{"formula": "Rb2Sn2PBi", "sg": "P3m1", "xc": "HSE06", "ΔH_f [eV/atom]": -0.27}
{"formula": "Ga3Al2P4As", "sg": "R3m", "case": "+0.5% equibiaxial strain in (0001)", "xc": "r2SCAN", "computed energy band gap [eV]": 1.56}
{"formula": "α-nickel sulphide", "case": "-1.5% equibiaxial strain in (0001)", "xc": "PBEsol", "atomic volume [Å^3/atom]": 12.6, "measured": "unstrained NiS (P63/mmc): volume = 13.60 Å³/atom (diffraction)"}
{"formula": "Ru5Rh3", "sg": "Im-3m", "xc": "r2SCAN", "ΔH_f [eV/atom]": 0.50}
{"formula": "Co3Pt", "sg": "P-6m2", "xc": "SevenNet-0 (machine-learned potential)", "atomic volume [Å^3/atom]": 12.4}
{"formula": "CsCl-type uranium monoantimonide", "xc": "PBEsol", "total energy with respect to the NaCl-type structure [meV atom⁻¹]": -85.66, "Poisson's ratio (Voigt–Reuss–Hill average)": 0.353, "polycrystalline longitudinal sound velocity [km s⁻¹]": 3.333, "polycrystalline transverse sound velocity [km s⁻¹]": 1.590, "Θ_D (elastic) [K]": 183.0}
{"formula": "CaTcF6", "sg": "R-3", "xc": "GAM", "computed energy band gap [eV]": 0.00}
{"formula": "GeAs2S2Te2", "sg": "Pmm2", "case": "at 0.5 GPa", "xc": "LDA", "remark": "doubtful", "density of electronic states g(E) within roughly 0.4 eV on either side of the Fermi level [states/eV per atom]": 0.344}